DFT results

La3Ta2N6 in I4/mmm / r2SCAN meta-GGA / V/N: 15.2 Å³ per atom [expt.: volume 15.38 Å³/atom (293 K, diffraction)]
TiW2 in I4/mmm, no. 139 / r2SCAN meta-GGA / V/N: 15.9 Å³ per atom
EuRh2Ge2 in I4/mmm, no. 139 / r2SCAN meta-GGA / V/N: 18.4 Å³ per atom
Li2SiO3 (dilithium metasilicate) in Cc, no. 9 / r²SCAN0 / V/N: 9.6 Å³ per atom [expt.: Li2SiO3 (Cmc21): volume 9.83 Å³/atom (298 K, diffraction)]
CNCl (chlorine cyanide) in Pmmn, no. 59 / PBE+D3 / V/N: 20.7 Å³ per atom [expt.: volume 21.63 Å³/atom (diffraction)]
LuVB4 in Cmmm, no. 65 / r2SCAN meta-GGA / V/N: 9.6 Å³ per atom
MnHfTaO6 in Pc / DFT (PBE) / V/N: 11.9 Å³ per atom
Eu3Cu2P2N in I4/mmm, no. 139 / r2SCAN meta-GGA / V/N: 18.4 Å³ per atom
CuRhTiO4 in Imma, no. 74 / r2SCAN meta-GGA / V/N: 10.8 Å³ per atom
CuAlPN3 in P2_1, no. 4 / r²SCANh / V/N: 10.0 Å³ per atom
Li2GeWO6 in C2 / r2SCAN meta-GGA / V/N: 10.7 Å³ per atom
ReNF5 in P-1, no. 2 / r²SCAN+rVV10 / V/N: 13.5 Å³ per atom
ε1-tricopper germanide in Pmmn, no. 59 / r2SCAN meta-GGA / V/N: 12.4 Å³ per atom
Ca3Sc2C7 in I4/mmm / r2SCAN meta-GGA / V/N: 14.2 Å³ per atom
KFePdF6 in Pnma, no. 62 / r²SCAN+U / V/N: 15.1 Å³ per atom
MnUF6 in R-3, no. 148 / r²SCAN+rVV10 / V/N: 15.2 Å³ per atom
SrAu2Si2 in I4/mmm / r2SCAN meta-GGA / V/N: 19.9 Å³ per atom [expt.: volume 19.36 Å³/atom (diffraction)]
Mn3GeO5 in C222 / r²SCAN+U / V/N: 13.9 Å³ per atom
defect chalcopyrite manganese selenogallate / DFT (PBE) / V/N: 25.7 Å³ per atom [expt.: volume 24.76 Å³/atom (diffraction)]
Cu2AlBS4 in I-4, no. 82 / r²SCAN+rVV10 / V/N: 16.0 Å³ per atom
GdHf2O5F in Imm2 / r2SCAN meta-GGA / V/N: 11.8 Å³ per atom
2H-cadmium(II) iodide / HSE06+D3 / V/N: 34.2 Å³ per atom [expt.: CdI2 (P3m1): volume 35.47 Å³/atom (diffraction)]
Ti6AgZn2 in I4/mmm, no. 139 / r2SCAN meta-GGA / V/N: 16.4 Å³ per atom
U5ON4 in P-1, no. 2 / r2SCAN meta-GGA / V/N: 14.7 Å³ per atom
CsWF7 (cesium heptafluorotungstate(VI)) in R3m, no. 160 / DFT (PBE) / V/N: 28.2 Å³ per atom
KMnCl4 in R-3, no. 148 / r²SCAN+U / V/N: 27.3 Å³ per atom
ordered ZnI0.5Cl0.5 in P3m1, no. 156 / r²SCAN+rVV10 / V/N: 27.1 Å³ per atom
KYBe4N4 in P4/mcc, no. 124 / r²SCAN+rVV10 / V/N: 10.8 Å³ per atom
CaYRh2O6 in Amm2, no. 38 / r2SCAN meta-GGA / V/N: 11.1 Å³ per atom
cubic stannic oxide in Pa-3, no. 205 / DFT (PBE) / V/N: 11.5 Å³ per atom [expt.: SnO2 (P42/mnm): volume 11.92 Å³/atom (diffraction)]
tetragonal calcium manganate / r2SCAN meta-GGA / V/N: 10.2 Å³ per atom
PrFeCo4 in Cmmm / r2SCAN meta-GGA / V/N: 14.8 Å³ per atom